{"formula": "rock-salt silver(I) chloride", "sg": "Fm-3m", "case": "under biaxial strain of +2% in the (001) plane", "experiment": "unstrained AgCl (Fm-3m): highest zone-centre phonon 105 cm⁻¹ (290 K, far-infrared reflection)", "xc": "PBE+D3(BJ)", "remark": "without LO-TO splitting", "ω_max(Γ) [cm-1]": 144}
{"formula": "HfNbC2", "sg": "P4/mmm", "case": "under biaxial strain of -1.6% in the (100) plane", "xc": "DFT (PBE)", "remark": "without LO-TO splitting", "ω_max(Γ) [cm-1]": 653}
{"formula": "cubic zinc telluride", "experiment": "highest zone-centre phonon 177 cm⁻¹ (zinc blende, single crystal, 300 K, off-resonance Raman)", "xc": "DFT-LDA", "remark": "without LO-TO splitting", "ω_max(Γ) [cm-1]": 193}
{"formula": "InGaN2", "sg": "P3m1", "case": "+1.5% uniaxial strain along [1-100], other dimensions held", "xc": "PET-MAD-S 1.6 (machine-learned potential)", "remark": "without LO-TO splitting", "ω_max(Γ) [cm-1]": 649}
{"formula": "InGaSeTe", "sg": "P-6m2", "xc": "PBE+D3", "remark": "without LO-TO splitting", "ω_max(Γ) [cm-1]": 300}
{"formula": "K2CdF2I2", "sg": "P4/mmm", "xc": "DFT-LDA", "remark": "without LO-TO splitting", "ω_max(Γ) [cm-1]": 370}
{"formula": "LiCaSb", "sg": "P4/nmm", "case": "under biaxial strain of +3% in the (001) plane", "xc": "PET-OMat-S+D3(BJ) (machine-learned potential)", "remark": "without LO-TO splitting", "ω_max(Γ) [cm-1]": 386}
{"formula": "zinc-blende boron phosphide", "case": "-1% strain applied along the [111] axis", "experiment": "unstrained BP (zinc blende, F-43m): highest zone-centre phonon 794 cm⁻¹ (300 K, Raman scattering)", "xc": "PBE+D3(BJ)", "remark": "without LO-TO splitting", "ω_max(Γ) [cm-1]": 836}
{"formula": "La4Pd3O10", "sg": "I4/mmm", "xc": "SevenNet-l3i5 (machine-learned potential)", "remark": "without LO-TO splitting", "ω_max(Γ) [cm-1]": 550}
{"formula": "ordered Hf0.5Zr0.5", "sg": "P-6m2", "case": "under biaxial strain of +2% in the (0001) plane", "xc": "DFT (PBE)", "remark": "without LO-TO splitting", "ω_max(Γ) [cm-1]": 133}
{"formula": "Ru2Ni3Zn", "sg": "P4/mmm", "xc": "MACE-MPA-0 (machine-learned potential)", "remark": "without LO-TO splitting", "ω_max(Γ) [cm-1]": 225}
{"formula": "ordered Ga0.5Al0.5P", "sg": "P3m1", "xc": "DFT (PBE)", "remark": "without LO-TO splitting", "ω_max(Γ) [cm-1]": 425}
{"formula": "Zr3Ti4N7", "sg": "C2/m", "xc": "PET-OMAD-S (machine-learned potential)", "remark": "without LO-TO splitting", "ω_max(Γ) [cm-1]": 624}
{"formula": "CdIn2GeO6", "sg": "R3", "xc": "SevenNet-l3i5 (machine-learned potential)", "remark": "without LO-TO splitting", "ω_max(Γ) [cm-1]": 609}
{"formula": "germanium monoselenide", "case": "ultrathin sheet, biaxial in-plane strain ε = +0.75%", "xc": "PET-OMat-S (machine-learned potential)", "remark": "without LO-TO splitting", "ω_max(Γ) [cm-1]": 233}
{"formula": "silver chromium disulfide", "sg": "R3m", "case": "under biaxial strain of -2% in the (0001) plane", "xc": "PET-OMat-S (machine-learned potential)", "remark": "without LO-TO splitting", "ω_max(Γ) [cm-1]": 372}
{"formula": "Mg2SnSiO6", "sg": "R3", "case": "on the lattice of Mg2GeSiO6", "xc": "rigid-ion Morse (force field)", "remark": "without LO-TO splitting", "ω_max(Γ) [cm-1]": 885}
{"formula": "FeSb2", "sg": "Pnnm", "experiment": "highest zone-centre phonon 276.9 cm⁻¹ (orthorhombic Pnnm, single crystal, 5 K, infrared reflectance)", "xc": "DFT (PBEsol)", "remark": "without LO-TO splitting", "ω_max(Γ) [cm-1]": 291}
{"formula": "calcium hydride bromide", "sg": "P4/nmm", "case": "+2% (001) biaxial strain, out-of-plane dimension fixed", "xc": "r2SCAN+D3(BJ)", "remark": "without LO-TO splitting", "ω_max(Γ) [cm-1]": 1021}
{"formula": "Hf2W2N5", "sg": "C2/m", "xc": "PET-OMat-S (machine-learned potential)", "remark": "without LO-TO splitting", "ω_max(Γ) [cm-1]": 668}
{"formula": "TiSSe", "case": "ultrathin sheet, biaxial in-plane strain ε = +2%", "xc": "DFT (PBEsol)", "remark": "without LO-TO splitting", "ω_max(Γ) [cm-1]": 354}
{"formula": "Hg2SeTe", "sg": "P3m1", "xc": "PBE+D3(BJ)", "remark": "without LO-TO splitting", "ω_max(Γ) [cm-1]": 161}
{"formula": "Rb4SnS4", "sg": "P-43m", "xc": "DFT (PBE)", "remark": "without LO-TO splitting", "ω_max(Γ) [cm-1]": 310}
{"formula": "Th2PO2I", "sg": "P4mm", "xc": "r2SCAN meta-GGA", "remark": "without LO-TO splitting", "ω_max(Γ) [cm-1]": 490}